| Compound | lab value | Theory | V/N [Å3/atom] |
|---|---|---|---|
| rock-salt tin(II) telluride | volume = 31.45 Å³/atom (diffraction) | DFT-PBEsol | 30.9 |